DFT results

When LaPb3 (Pm-3m) is measured, the volume is 30.16 Å³/atom (diffraction).
Task: estimate the rev-vdW-DF2 result for L12 LaPb3.
Answer: V/N 31.3 Å3/atom

Measurements on ZrC (Fm-3m) find a volume of 12.98 Å³/atom (298 K, diffraction).
Q: What does PET-MAD-S 1.6 (machine-learned potential) give for rhombohedral ZrC (zirconium carbide) in R3m?
A: The V/N is 13.5 Å3/atom.

Q: What does DFT (PBEsol) give for rhombohedral InGaSc2O6 in R3?
A: The V/N is 11.4 Å3/atom.

Q: What does DFT (PBE) give for tetragonal MoGeSi in I4mm?
A: The V/N is 14.5 Å3/atom.

Q: What does rSCAN give for antifluorite magnesium germanide in Fm-3m?
A: The V/N is 21.5 Å3/atom.

Experiment gives GaAs (F-43m) a volume of 22.59 Å³/atom (diffraction).
Task: estimate the DFT (PBE) result for SC16 GaAs in Pa-3.
Answer: V/N 22.1 Å3/atom

In the lab, PtAs2 (Pa-3) shows a volume of 17.71 Å³/atom (diffraction).
Q: What does DFT (PBEsol) give for cubic PtAs2 (platinum diarsenide) in Pa-3?
A: The V/N is 17.9 Å3/atom.

Task: estimate the PET-MAD-S 1.6 (machine-learned potential) result for hexagonal HfTiN2 in P-6m2.
Answer: V/N 10.5 Å3/atom

Task: estimate the DFT-LDA result for SnSi7GeC7 in R3m.
Answer: V/N 11.9 Å3/atom

In the lab, ZnGeN2 (Pna21) shows a volume of 11.40 Å³/atom (diffraction).
Q: What does PET-OMAD-S+D3(BJ) (machine-learned potential) give for monoclinic ZnGeN2 (zinc germanium nitride) in P21/c?
A: The V/N is 11.7 Å3/atom.

Task: estimate the PBE+D3(BJ) result for monoclinic In4Se3S in Pm.
Answer: V/N 28.6 Å3/atom

Task: estimate the DFT (PBEsol) result for rhombohedral ScInN2 in R-3m.
Answer: V/N 11.8 Å3/atom